Computed values

According to r2SCAN, Ti2V (I4/mmm) has an atomic volume of 17 A^3/atom.
At the r2SCAN level, KRuF6 (R-3m) shows an atomic volume of 15 A^3/atom.
At the r2SCAN level, AlNdSrO<sub>4</sub> (I4mm) shows an atomic volume of 12 A^3/atom.
According to r2SCAN, Os<sub>2</sub>La<sub>5</sub>O<sub>12</sub> (C2/m) has an atomic volume of 15 A^3/atom.
According to r2SCAN, Ga<sub>2</sub>Ir<sub>3</sub>Sr (P6/mmm) has an atomic volume of 18 A^3/atom.
According to r2SCAN, Bi<sub>2</sub>BaCs (Pmmm) has an atomic volume of 45 A^3/atom.
At the r2SCAN level, ZnBaB<sub>2</sub>O<sub>5</sub> (C2) shows an atomic volume of 13 A^3/atom.
According to HSE06, LuRbO<sub>2</sub> (R-3m) has an atomic volume of 16 A^3/atom. Measurements on it find a volume of 15.98 Å³/atom (diffraction).
According to r2SCAN, Pt5Ge2 (C2/c) has an atomic volume of 16 A^3/atom.
At the r2SCAN+rVV10 level, MoTaTi (Cm) (no spin) shows an atomic volume of 17 A^3/atom.
At the HSE06 level, Ba5Al6O14 (Cmc21) shows an atomic volume of 15 A^3/atom.
At the r2SCAN+rVV10 level, InSbTe2 (R3m) shows an atomic volume of 33 A^3/atom.
At the r2SCAN level, Sc3RhZn2 (P-3m1) shows an atomic volume of 18 A^3/atom.
At the r2SCAN level, CoAl2Si2 (C2/m) shows an atomic volume of 14 A^3/atom.
According to r2SCAN, monoclinic K<sub>1.5</sub>Na<sub>0.5</sub>CrO<sub>4</sub> has an atomic volume of 16 A^3/atom. Experiment gives it a volume of 15.86 Å³/atom (diffraction).
According to r2SCAN, Sc3Pd2In3 (P-62m) has an atomic volume of 20 A^3/atom.
According to r2SCAN+rVV10, ordered Mg<sub>2.5</sub>Zn<sub>0.5</sub>N<sub>2</sub> (Pmmn) has an atomic volume of 12 A^3/atom.
At the r2SCAN level, Zn<sub>4</sub>La<sub>3</sub>Ge<sub>4</sub> (Immm) shows an atomic volume of 21 A^3/atom.
At the r2SCAN level, Tl<sub>2</sub>AuLa (I4/mmm) shows an atomic volume of 27 A^3/atom.
At the r2SCAN+rVV10 level, K<sub>2</sub>TeOF<sub>4</sub> (Cmcm) shows an atomic volume of 17 A^3/atom. Experiment gives K2TeOF4 (Cmcm) a volume of 17.95 Å³/atom (diffraction).
At the r2SCAN level, Ho<sub>3</sub>SiS<sub>2</sub> (Immm) shows an atomic volume of 22 A^3/atom.
According to r2SCAN, GaFe<sub>8</sub> (I4/mmm) has an atomic volume of 12 A^3/atom.
According to r2SCAN, Ti3AlC (P4/mbm) has an atomic volume of 14 A^3/atom.
According to r2SCANh, CaMg2Ga2N4 (Cm) has an atomic volume of 12 A^3/atom.